Calculated properties

- Al$_{2}$MoO$_{6}$ (P4$_{2}$/mnm): DFT (r2SCAN) volume per atom 9.6 Å3/atom
- potassium plumbate (K$_{2}$PbO$_{3}$) (Cmc2$_{1}$): DFT (r2SCAN) volume per atom 18.5 Å3/atom; vs expt.: K2PbO3 (P63/mcm): volume 15.87 Å³/atom (diffraction)
- Cu5Ge2 (Cmcm): revTPSS volume per atom 13.0 Å3/atom
- La$_{2}$BiN (P4/nmm): r2SCAN+rVV10 volume per atom 27.5 Å3/atom
- KZrS$_{2}$ (R$\bar{3}$m): DFT (r2SCAN) volume per atom 22.5 Å3/atom
- Cs$_{4}$Sc$_{4}$NbP$_{7}$S$_{28}$ (P1): HSEsol volume per atom 26.4 Å3/atom
- α′-gallium sesquisulfide (Cc): r2SCAN+rVV10 volume per atom 21.5 Å3/atom; vs expt.: volume 21.34 Å³/atom (294 K, diffraction)
- CsClF$_{2}$ (R$\bar{3}$m): r2SCAN+rVV10 volume per atom 21.1 Å3/atom
- sinoite (disilicon dinitride oxide): DFT (r2SCAN) volume per atom 11.8 Å3/atom; vs expt.: volume 11.70 Å³/atom (diffraction)
- DyRhGa$_{5}$ (P4/mmm): DFT (r2SCAN) volume per atom 17.8 Å3/atom
- La4Rh3Au (Pmm2): DFT (r2SCAN) volume per atom 24.6 Å3/atom
- Ti$_{2}$Ta$_{2}$Ni$_{2}$C (I$\bar{4}$m2): DFT (r2SCAN) volume per atom 13.5 Å3/atom
- TlAgS (Pnma): hybrid DFT (HSE06) volume per atom 25.2 Å3/atom
- L12 NbZn3 (Pm-3m): r2SCAN+rVV10 volume per atom 14.7 Å3/atom; vs expt.: volume 15.22 Å³/atom (diffraction)
- CaMo$_{2}$O$_{4}$ (Fd$\bar{3}$m): r2SCAN+U volume per atom 13.7 Å3/atom
- ordered PbGe$_{0.875}$Si$_{0.125}$F$_{6}$ (P$\bar{1}$): PBE0 volume per atom 16.4 Å3/atom
- BiNi2SbO6 (P-1): r2SCAN+U+rVV10 volume per atom 11.5 Å3/atom
- cubic hafnium molybdate (P2$_{1}$3): DFT (r2SCAN) volume per atom 17.4 Å3/atom
- PbMg26Se27 (Fm-3m): B3LYP volume per atom 21.5 Å3/atom
- CaPbTe$_{2}$ (P4/mmm): r2SCAN+rVV10 volume per atom 33.3 Å3/atom
- PbY2O2 (I4/mmm): r2SCAN+rVV10 volume per atom 20.4 Å3/atom
- hafnium tungstate (HfW$_{2}$O$_{8}$) (P2/c): hybrid DFT (HSE06) volume per atom 12.6 Å3/atom
- RbGd$_{2}$AgS$_{4}$ (Cmcm): r2SCAN+rVV10 volume per atom 24.8 Å3/atom
- Pd$_{3}$As (Pnma): DFT (r2SCAN) volume per atom 15.7 Å3/atom